Calculated properties

Mo2TaVSe8 [Pmm2] / HSE12s / magnetic moment: 0.1 μB per atom
MgIn [C2/m] / PBEsol / volume: 23 Å³ per atom; vs observed: MgIn (P4/mmm): volume = 23.03 Å³/atom (diffraction)
FeNi3Ag [Cmcm] / EAM (force field) (remark: without LO-TO splitting) / highest zone-center phonon: 260 cm⁻¹
NiFe6Ge6 [Immm] / PBEsol / formation energy: -0.1 eV per atom
NiPt2Cu3 [Pmmm] / LDA / volume: 12 Å³ per atom
CSi5 [P3m1] / PBEsol / formation energy: 0.3 eV per atom
Ca2AgBiTe4 [P2/m] / AM05 / hole mass (harmonic mean over directions): 0.270 m_e
InPd2SnBi [C2/m] / PBEsol / volume: 22 Å³ per atom
CdSnAs2 [Pmn21] / r²SCAN / density of states within about 0.4 eV of the Fermi level: 0.071 states/eV per atom / energy relative to the I-42d order: 49.76 meV/atom
CoPtCu6 [P-6m2], on the lattice of CoPtNi6 / HISS / density of states within about 0.2 eV of the Fermi level: 0.201 states/eV per atom / spin polarisation near the Fermi level: -3.78 % / largest spin moment on one atom: 2.009 μB
ZnInGaSe3Te [P1], +2.4% uniaxial strain along [100] / HSE06 / volume: 28 Å³ per atom
V2MoO8 [C2/m] / r²SCAN / volume: 12 Å³ per atom; vs observed: V2MoO8 (Cmm2): volume = 13.18 Å³/atom (diffraction)
Ca4P2HBr [R-3m] / PET-OMat-S+D3(BJ) (machine-learned potential) / shear modulus (Hill average): 21.41 GPa / Young's modulus (Hill average): 53.01 GPa / elastic constant C11: 75.99 GPa / elastic constant C12: 28.80 GPa / elastic constant C13: 23.56 GPa / elastic constant C33: 32.12 GPa
Co2PdGeSi2 [P4/mmm], at 12 GPa / LAK / reflectance at 589 nm: 51.43 % / refractive index at 589 nm: 2.684 / extinction coefficient at 589 nm: 2.921 / refractive index at 193 nm: 2.804 / extinction coefficient at 193 nm: 2.196
Y3Ru2Sn [P4/mmm] / PET-OMat-S (machine-learned potential) / lowest optical phonon at the zone centre (negative if imaginary): 64.68 cm⁻¹
CdNi5 [Cmmm] / PBEsol / bulk modulus: 189 GPa